## TiSn3S3Se5 (P3m1)
rVV10 results
formation energy: -0.55 eV atom⁻¹

## Ba2GaNbO6 (Fm-3m)
r2SCAN results
ν (Hill average): 0.267
longitudinal sound speed in the polycrystalline material: 6.607 km/s
polycrystalline transverse sound velocity: 3.723 km/s
θ_D from the mean sound velocity: 522.7 K

## PbCd2S3 (Imm2), +1.5% uniaxial strain along [001]
MACE-MPA-0 (machine-learned potential) results
energy relative to the unstrained structure: 0.278 meV/atom
uniaxial stress σ (positive in tension): 0.212 GPa

## GdSiO (C2/m)
HSE06 results
remark: doubtful
electron effective mass: 0.28 m_0

## ScHfIr2 (Fm-3m)
r2SCAN results
mean atomic volume: 17.1 A^3/atom

## hR24-WB3 (R-3m)
HSE06 results
density of electronic states g(E) within roughly 0.2 eV on either side of the Fermi level: 0.083 states/eV per atom
Hill shear modulus: 263.5 GPa
polycrystalline Young's modulus (Hill): 615.5 GPa
stiffness matrix element C11: 687.5 GPa
stiffness matrix element C12: 103.4 GPa
stiffness matrix element C13: 178.2 GPa

## K2CuIrH6 (P-3m1), +1% biaxial strain in the (0001) plane, other dimensions held
GW (G0W0@r2SCAN) results
calculated E_g^dir: 3.298 eV

## Hf4ZnN2S (P-6m2)
MACE-MPA-0 (machine-learned potential) results
Hill shear modulus: 74.72 GPa
polycrystalline Young's modulus (Hill): 192.1 GPa
stiffness matrix element C11: 246.3 GPa
stiffness matrix element C12: 92.72 GPa
stiffness matrix element C13: 109.8 GPa
stiffness matrix element C33: 225.8 GPa

## Ta3Nb4 (I4/mmm), -1.6% biaxial strain in the (001) plane
r2SCAN results
lowest zone-center optical phonon frequency (negative if imaginary): 39.97 cm⁻¹

## ScGaS3 (P21/m)
PET-OMat-S+D3(BJ) (machine-learned potential) results
formation energy: -1.37 eV atom⁻¹

## PbGe2Te3 (Cm), -1% biaxial strain in the (001) plane
PBEsol results
lowest zone-center optical phonon frequency (negative if imaginary): 31.78 cm⁻¹

## LaSrMg4 (F-43m)
PBEsol results
bulk elastic modulus: 32 GPa

## GaAl2N3 (Imm2), at 20 GPa
PBEsol+D3(BJ) results
one-third of the trace of the high-frequency dielectric tensor: 4.781
long-wavelength refractive index n_∞ averaged over polarisation directions: 2.187
lab value: GaAl2N3 (alloy, P63mc): refractive index 2.176 (film, in the basal plane, prism coupling at 632.8 nm)

## BaSrPCl (R3m)
PBEsol+D3(BJ) results
mean atomic volume: 30.2 A^3/atom

## GaSCl (P2_1/m)
rVV10 results
calculated band gap: 2.26 eV

## Hf2Zr3VN6 (P-62m)
SevenNet-l3i5 (machine-learned potential) results
Hill shear modulus: 115.4 GPa
polycrystalline Young's modulus (Hill): 295.0 GPa
stiffness matrix element C11: 378.2 GPa
stiffness matrix element C12: 146.2 GPa
stiffness matrix element C13: 123.1 GPa
stiffness matrix element C33: 460.6 GPa

## titanium ditelluride (TiTe2) (R3m)
rVV10 results
density of electronic states g(E) within roughly 0.2 eV on either side of the Fermi level: 0.741 states/eV per atom
mean Fermi velocity ⟨v_F⟩: 1.935 10⁵ m/s

## lanthanum zirconate (La2Zr2O7) (C2/m)
HSE06 results
calculated E_g^dir: 5.765 eV

## TlGa2AlAs4 (I-42m)
PET-OMAD-S (machine-learned potential) results
stiffness matrix element C44: 39.55 GPa
ν (Hill average): 0.285
longitudinal sound speed in the polycrystalline material: 4.161 km/s
polycrystalline transverse sound velocity: 2.283 km/s
θ_D from the mean sound velocity: 261.0 K

## Y6Al2N (Fm-3m)
PET-OMAD-S (machine-learned potential) results
longitudinal sound speed in the polycrystalline material: 5.053 km/s
polycrystalline transverse sound velocity: 2.993 km/s
θ_D from the mean sound velocity: 342.8 K

## TiRh2 (Cmmm), +0.5% biaxial strain in the (001) plane
HSE06 results
remark: without LO-TO splitting
top zone-centre optical mode: 286 cm⁻¹

## Mo3WSe12 (P-1)
HSE06 results
density of electronic states g(E) within roughly 0.4 eV on either side of the Fermi level: 0.290 states/eV per atom

## PbRuTeO6 (P312), at 5 GPa
r2SCAN results
mean atomic volume: 13.6 A^3/atom

## FrRbK2OBr2 (I4mm), on the lattice of FrRbK2OI2
DSH results
calculated E_g^dir: 4.291 eV

## fluorite-type LaH2 (Fm-3m), +3% biaxial strain in the (110) plane
PET-OMat-S (machine-learned potential) results
mean atomic volume: 15.7 A^3/atom
lab value: unstrained LaH2 (Fm-3m): volume 15.00 Å³/atom (diffraction)

## Na2LiRhCl6 (R3), -0.8% uniaxial strain along [0001]
r2SCAN results
mean strain normal to the load axis: 0.125 %

## CaAu2AgZn2 (P-3m1), -1% biaxial strain in the (0001) plane
BEEF-vdW results
mean atomic volume: 20.2 A^3/atom

## VRh (Cmmm)
vdW-DF2 results
mean atomic volume: 14.6 A^3/atom
lab value: VRh (P4/mmm): volume 13.58 Å³/atom (diffraction)

## Zn7S3Te4 (Imm2)
HSE06 results
remark: without LO-TO splitting
top zone-centre optical mode: 320 cm⁻¹

## Hf2CuIn (P4/mmm)
WC results
formation energy: -0.17 eV atom⁻¹

## Mo2Ag2Cu (I4mm), at 4 GPa
PBEsol results
density of electronic states g(E) within roughly 0.2 eV on either side of the Fermi level: 0.670 states/eV per atom

## NbPt3 (P4/mmm)
r2SCAN results
bulk elastic modulus: 250 GPa